{"formula": "Al1 C1 Ta1 Zr1", "sg": "P-6m2", "xc": "LAK", "computed bandgap energy [eV]": 0.00}
{"formula": "Be1 Te2 Zn1", "sg": "P-4m2", "xc": "GLLB-SC", "computed bandgap energy [eV]": 2.52}
{"formula": "Bi2 Cu1 O6 V1", "sg": "C2/m", "xc": "DFT-HSE06", "remark": "doubtful: a missing or small moment may come from starting with too little spin, or none", "computed bandgap energy [eV]": 0.97}
{"formula": "BeZn5Se6", "sg": "P3m1", "xc": "DFT-HSE06", "computed bandgap energy [eV]": 2.71}
{"formula": "LaBiAl2O6", "sg": "Imm2", "xc": "DFT-HSE06", "remark": "doubtful: the result may owe much to the strain of another method's geometry", "computed bandgap energy [eV]": 4.71}
{"formula": "Bi1 In1 O8 Ta2", "sg": "P-1", "case": "+1.6% equibiaxial strain in (001), other strain components zero", "xc": "RS-DDH+SOC", "computed bandgap energy [eV]": 4.57}
{"formula": "InSiTe3", "sg": "R-3", "xc": "HSE06+D3(BJ)", "computed bandgap energy [eV]": 1.21}
{"formula": "Ba1 La1 Si2 Zn2", "sg": "P-3m1", "case": "-1% isotropic strain within the (0001) plane", "xc": "DFT-HSE06", "computed bandgap energy [eV]": 0.00}
{"formula": "P4 Sr3 Zn2", "sg": "C2/m", "xc": "DFT-PBEsol", "computed bandgap energy [eV]": 0.00}
{"formula": "Pt2 S6 Se1 Sn2 Te1", "sg": "Cm", "xc": "HSE06+D3(BJ)", "computed bandgap energy [eV]": 1.04}
{"formula": "MgCl2 (anhydrous magnesium chloride)", "sg": "P6_3mc", "experimental value": "MgCl2 (R-3m): band gap = 7.5 eV (estimated from Cl K X-ray emission and absorption spectra)", "xc": "r2SCANh", "computed bandgap energy [eV]": 7.17}
{"formula": "Hg1 O6 Si2 Zn1", "sg": "R3", "xc": "HSE12+SOC", "computed bandgap energy [eV]": 4.31}
{"formula": "RbSbO2", "sg": "C2/c", "xc": "DD-PBE0", "computed bandgap energy [eV]": 4.10}
{"formula": "Rb2HgSe", "sg": "Fm-3m", "case": "on the lattice of Cs2HgSe", "xc": "DFT-HSE06", "computed bandgap energy [eV]": 2.45}
{"formula": "rocksalt titanium(IV) carbide", "case": "under uniaxial strain of -1.5% in the [001] direction", "xc": "HSE03", "computed bandgap energy [eV]": 0.00}
{"formula": "Al2 In1 Mg3 Y6", "sg": "Immm", "xc": "r2SCAN+SOC", "computed bandgap energy [eV]": 0.00}